DFT results

rhombohedral La2TiInO6 (lanthanum titanium indium oxide) [R-3, no. 148]; PBEsol; mass per unit volume: 6.842 g/cm3; mean nearest-neighbour (NN) spacing: 2.100 Å; a-axis lattice constant: 5.807 Å; c-axis length: 13.38 Å; mean In-site bond distance (CN = 6): 2.153 Å
rhombohedral intermetallic La3Co2 [R-3, no. 148]; r2SCAN; mass per unit volume: 7.103 g/cm3; mean nearest-neighbour (NN) spacing: 2.662 Å; a-axis lattice constant: 8.966 Å; c-axis length: 16.16 Å; mean Co-site bond distance (CN = 9): 2.996 Å
PtPb2 [I4/mcm]; PBE; mass per unit volume: 13.75 g/cm3; mean nearest-neighbour (NN) spacing: 3.001 Å; a-axis lattice constant: 7.090 Å; c-axis length: 5.859 Å; mean Pb-site bond distance (CN = 15): 3.476 Å
tetragonal Ta4AsBr [P4mm, no. 99]; PBE; mass per unit volume: 11.66 g/cm3; mean nearest-neighbour (NN) spacing: 2.795 Å; a-axis lattice constant: 3.381 Å; mean As-site bond distance (CN = 5): 2.694 Å
CaF2-type Al2Pt; PBEsol; mass per unit volume: 8.037 g/cm3; mean nearest-neighbour (NN) spacing: 2.557 Å; a-axis lattice constant: 5.904 Å; mean Pt-site bond distance (CN = 8): 2.557 Å [measured: density = 7.963 g/cm³ (X-ray), a = 5.923 Å (polycrystal, XRD)]
rock-salt magnesium telluride, started as rocksalt; PBEsol; mass per unit volume: 4.898 g/cm3; mean nearest-neighbour (NN) spacing: 2.953 Å; a-axis lattice constant: 5.906 Å; closest interatomic contact involving magnesium: 2.953 Å [measured: MgTe (hexagonal, P63mc): density = 3.86 g/cm³]
hexagonal Cd3B2Si3C2 [P-6m2, no. 187]; PBE; mass per unit volume: 5.233 g/cm3; mean nearest-neighbour (NN) spacing: 2.160 Å; a-axis lattice constant: 3.519 Å; average first-shell bond length around the Si site: 2.077 Å
cubic PbCaZrSnO6 [F-43m, no. 216]; PBEsol; mass per unit volume: 6.740 g/cm3; mean nearest-neighbour (NN) spacing: 2.205 Å; a-axis lattice constant: 8.169 Å; mean Zr-site bond distance (CN = 6): 2.054 Å
Na2Al2SiSn [P4mm]; PBE; mass per unit volume: 2.928 g/cm3; mean nearest-neighbour (NN) spacing: 2.835 Å; a-axis lattice constant: 4.271 Å; c-axis length: 7.673 Å; mean Sn-site bond distance (CN = 4): 2.811 Å
LiPbAlBi2 [Pmmm]; LDA; mass per unit volume: 7.309 g/cm3; mean nearest-neighbour (NN) spacing: 2.872 Å; a-axis lattice constant: 3.525 Å; c-axis length: 9.092 Å; mean Bi-site bond distance (CN = 4): 2.877 Å
HgMgSeTe [R3m]; PBE; mass per unit volume: 5.615 g/cm3; mean nearest-neighbour (NN) spacing: 2.721 Å; a-axis lattice constant: 4.494 Å; c-axis length: 21.89 Å; mean Mg-site bond distance (CN = 4): 2.712 Å
monoclinic InGa2P3 (indium gallium phosphide) [Cm, no. 8]; PBE; mass per unit volume: 4.240 g/cm3; mean nearest-neighbour (NN) spacing: 2.413 Å; a-axis lattice constant: 14.87 Å; unit-cell parameter b: 3.985 Å; c-axis length: 9.539 Å; β angle of the conventional unit cell: 105.8 deg
B2 CoGa [Pm-3m]; r2SCAN; mass per unit volume: 9.290 g/cm3; mean nearest-neighbour (NN) spacing: 2.463 Å; a-axis lattice constant: 2.844 Å; mean Co-site bond distance (CN = 8): 2.463 Å [measured: a = 2.87 Å (CsCl (B2) type)]
Ta3Nb3Pb2 [R32]; PBEsol; mass per unit volume: 13.73 g/cm3; mean nearest-neighbour (NN) spacing: 2.729 Å; a-axis lattice constant: 7.499 Å; c-axis length: 9.212 Å; mean Pb-site bond distance (CN = 12): 2.967 Å
rhombohedral MgPbZn3S5 (magnesium lead zinc sulfide) [R3m, no. 160]; LDA; mass per unit volume: 4.527 g/cm3; mean nearest-neighbour (NN) spacing: 2.365 Å; a-axis lattice constant: 3.840 Å; c-axis length: 50.66 Å; mean Pb-site bond distance (CN = 4): 2.779 Å
W2V2SeTe7 [P3m1]; rev-vdW-DF2; mass per unit volume: 8.096 g/cm3; mean nearest-neighbour (NN) spacing: 2.687 Å; a-axis lattice constant: 3.522 Å; c-axis length: 27.52 Å; mean V-site bond distance (CN = 6): 2.690 Å
BaSrHfPbO6 [Pmm2]; PBE; mass per unit volume: 7.677 g/cm3; mean nearest-neighbour (NN) spacing: 2.236 Å; a-axis lattice constant: 5.973 Å; unit-cell parameter b: 6.003 Å; c-axis length: 4.263 Å; mean Hf-site bond distance (CN = 5): 2.070 Å
rhombohedral intermetallic TlBi [R-3m, no. 166]; PBEsol; mass per unit volume: 11.52 g/cm3; mean nearest-neighbour (NN) spacing: 3.473 Å; a-axis lattice constant: 3.473 Å; c-axis length: 17.11 Å; closest interatomic contact involving bismuth: 3.473 Å
rhombohedral antimony [R-3m, no. 166]; PBE; mass per unit volume: 6.345 g/cm3; mean nearest-neighbour (NN) spacing: 2.950 Å; a-axis lattice constant: 4.377 Å; c-axis length: 11.53 Å; mean Sb-site bond distance (CN = 3): 2.950 Å [measured: density = 6.69 g/cm³ (hexagonal, 293 K), a = 4.31 Å (trigonal)]
hexagonal intermetallic Co3Ni [P-6m2, no. 187]; PBEsol; mass per unit volume: 9.443 g/cm3; mean nearest-neighbour (NN) spacing: 2.434 Å; a-axis lattice constant: 2.454 Å; c-axis length: 7.940 Å; closest interatomic contact involving nickel: 2.448 Å
Cr3S4-type triiron tetraselenide, spins alternating (010) planes; PBE; mass per unit volume: 6.931 g/cm3; mean nearest-neighbour (NN) spacing: 2.407 Å [measured: Fe3Se4 (monoclinic, pseudo NiAs type, C2/m): density = 6.52 g/cm³ (powder, 293 K, X-ray density from cell, neutron diffraction)]
InSbPAs [Pmm2]; PBE; mass per unit volume: 5.814 g/cm3; mean nearest-neighbour (NN) spacing: 2.674 Å; a-axis lattice constant: 4.105 Å; unit-cell parameter b: 5.510 Å; c-axis length: 4.324 Å; mean Sb-site bond distance (CN = 4): 2.736 Å
tetragonal FeRu3Zn2Si2 (iron ruthenium zinc silicide) [I4mm, no. 107]; PBE; mass per unit volume: 8.742 g/cm3; mean nearest-neighbour (NN) spacing: 2.509 Å; a-axis lattice constant: 4.139 Å; c-axis length: 12.11 Å; mean Si-site bond distance (CN = 8): 2.478 Å
TaSnS2Se2 [P-6m2]; PBE+D3(BJ); mass per unit volume: 6.698 g/cm3; mean nearest-neighbour (NN) spacing: 2.604 Å; a-axis lattice constant: 3.500 Å; c-axis length: 12.19 Å; mean Sn-site bond distance (CN = 6): 2.594 Å